r²SCAN run on orthorhombic CoNiSi (Pnma) finished: atomic volume = 10.5 Å^3/atom
MACE-MPA-0+D3(BJ) (machine-learned potential) run on rhombohedral Y₂BiSbO₆ (R3) finished: atomic volume = 16.4 Å^3/atom
GGA-PBEsol run on rhombohedral VFe₄AlSi₂ (R3̄m) finished: atomic volume = 10.6 Å^3/atom
r²SCAN run on tetragonal VFe₂Pt₉ (P4/mmm) finished: atomic volume = 14.7 Å^3/atom
GGA-PBEsol run on cubic MnFe₂Si (Fm3̄m) finished: atomic volume = 10.5 Å^3/atom [observed: volume = 10.92 Å³/atom (diffraction)]
GGA-PBEsol run on CuSn2 (Pnma) finished: atomic volume = 20.9 Å^3/atom
r²SCAN run on monoclinic Cu₃AgCd₂I₈ (C2) finished: atomic volume = 34.5 Å^3/atom
r²SCAN run on tetragonal NiAgCu₂ (I4/mmm) finished: atomic volume = 12.6 Å^3/atom
rVV10 run on monoclinic SbS₂ (C2/m) finished: atomic volume = 24.6 Å^3/atom
GGA-PBEsol run on Cu6Ag4ZnCd (Amm2) finished: atomic volume = 14.0 Å^3/atom
HSE run on rhombohedral silver orthoarsenate (Ag₃AsO₄) (R3c) (remark: doubtful) finished: atomic volume = 14.8 Å^3/atom [observed: Ag3AsO4 (P-43n): volume = 14.31 Å³/atom (diffraction)]
r2SCAN+D3(BJ) run on rhombohedral BiScTe₃ (R3m) finished: atomic volume = 31.5 Å^3/atom
LDA run on Ta3NbN4O4 (Cm) finished: atomic volume = 13.1 Å^3/atom
GGA-PBEsol run on monoclinic La₈Al₂Sb₂Se₃S (C2/m) finished: atomic volume = 29.5 Å^3/atom
r²SCAN run on orthorhombic Ti₃MoIr₂ (Cmmm) finished: atomic volume = 15.0 Å^3/atom
r²SCAN run on orthorhombic VMoB₂ (Pmc2₁) finished: atomic volume = 9.7 Å^3/atom
HSE run on YSeO3F (P21/m) finished: atomic volume = 16.8 Å^3/atom
MACE-MPA-0 (machine-learned potential) run on HfCoGe (Pnma) finished: atomic volume = 15.3 Å^3/atom
HSE run on tetragonal AgZnPS₄ (I4̄) finished: atomic volume = 22.6 Å^3/atom [observed: AgZnPS4 (Pna21): volume = 20.59 Å³/atom (diffraction)]
r2SCAN+SOC run on cubic ordered RuGe₀.₅Si₀.₅ (Fm3̄m) finished: atomic volume = 13.0 Å^3/atom
MACE-MPA-0+D3(BJ) (machine-learned potential) run on rhombohedral ordered InSe₀.₁₂₅S₀.₈₇₅ (R3m) finished: atomic volume = 27.5 Å^3/atom
GGA-PBEsol run on orthorhombic FeGeOS (P2₁2₁2₁) finished: atomic volume = 14.4 Å^3/atom
r²SCAN run on rock-salt cobalt monoxide (Fm3̄m) finished: atomic volume = 9.3 Å^3/atom [observed: volume = 9.65 Å³/atom (diffraction)]
GGA-PBEsol run on monoclinic ordered Zr₁.₂₅Ti₀.₇₅O (Cm) finished: atomic volume = 14.4 Å^3/atom